First-principles data

According to GGA-PBE, 2H Cu$_3$Al martensite has a cell volume per atom of 12.5 A^3/atom.
According to GGA-PBEsol, the (100) surface of AgAuSn (I4mm) (9.2 Å film) has a surface formation energy of 0.81 J m-2.
According to r²SCAN, a neutral Al-site vacancy (V$_{\mathrm{Al}}$) (next to 8 Al, 2 Ta and 2 Ti) in orthorhombic TiTaNbAl$_9$ (Fmm2) (36-site supercell, all Δμ = 0 relative to the elemental phases) has an energy of formation of 2.81 eV.
According to GGA-PBE, a neutral N vacancy (next to 6 Hf) in Hf2Zr3N5 (C2/m) (30-atom cell) has an average displacement of first-nearest-neighbor atoms away from the defect site of 0.045 Å and a maximum change in position of a host atom of 0.053 Å.
At the GGA-PBE level, cubic B$_4$SbAs$_3$ (P$\bar{4}$3m) shows a highest phonon frequency at q = 0 for the cell used in the calculation of 724.8 cm⁻¹ and a mixing energy relative to BAs and BSb in the F$\bar{4}$3m structure of 50.75 meV per atom.
At the GGA-PBEsol level, monoclinic TiVGeSi$_3$(100) (C2) (t$_{film}$ = 8.2 Å) shows a mean NN distance of 2.477 Å, a vertical distance between the film's topmost and bottommost nuclei of 6.442 Å and a closest atom–atom distance of 2.415 Å.
According to r²SCAN, orthorhombic Mg$_5$ZnCdSe$_7$ (Imm2) has a mean separation ⟨d⟩ between cadmium and its 6 closest neighbors of 2.803 Å.
At the LDA level, a neutral Mo-site vacancy (V$_{\mathrm{Mo}}$) (next to 6 S) in trigonal ordered MoS$_{1.5}$Se$_{0.5}$ (P$\bar{3}$m1) (36-atom host supercell) (remark: doubtful: the moment doesn't fit the electron count, so bands are partly filled on this k-mesh) shows a net μ$_{spin}$ per cell of 0.684 μB and a largest atomic spin magnetic moment of 0.077 μB.
At the GGA-PBEsol level, orthorhombic K$_2$PdO$_2$(010) (Immm) (t$_{film}$ = 10.5 Å) shows a surface formation energy of 0.56 J m-2.
At the HSE06@PBE level, trigonal ordered Cd$_{0.5}$Zn$_{0.5}$Se(11$\bar{2}$0) (P3m1) (t$_{film}$ = 8.3 Å) shows a theoretical minimum direct band gap of 2.657 eV. Experiment gives bulk Cd0.5Zn0.5Se (alloy, F-43m) a band gap of 2.1 eV (experimental value quoted from Adachi's 2009 compilation).
At the RPBE level, the (100) surface of Ga3NSb2 (I-4m2) (5.8 Å film) shows an E$_{vac}$ − E$_F$ of 4.29 eV.
According to rigid-ion Morse (force field), monoclinic MgZnSiO$_4$ (C2/m) has a Hill shear modulus of 49.52 GPa, a modulus of elasticity (Hill average) of 130.0 GPa, a highest phonon frequency at q = 0 for the cell used in the calculation of 889.6 cm⁻¹, a Poisson's ratio (Hill) of 0.313, a speed of sound (longitudinal, polycrystalline) of 6.676 km/s and a transverse acoustic velocity v$_T$ in polycrystalline form of 3.485 km/s.